DFT results

optB86b-vdW predicts that AlN (F-43m) has a calculated band gap of 3.3 eV. Experiment gives it a band gap of 5.34 eV (zincblende). DFT-PBEsol predicts that rhombohedral AsLiO3 (R-3c) has an atomic volume of 11 Å³/atom. Experimentally, AsLiO3 (R-3) has a volume of 9.48 Å³/atom (diffraction). DFT-PBEsol gives rutile ZnF2 (P42/mnm) (remark: doubtful) a lattice constant a of 4.721 Å and a mean nearest-neighbour distance of 2.028 Å. Experimentally, it has a = 4.703, c = 3.134 Å (rutile). DFT (LDA) gives LaI (P63/mmc) an atomic volume of 31 Å³/atom. As measured, it has a volume of 32.46 Å³/atom (diffraction).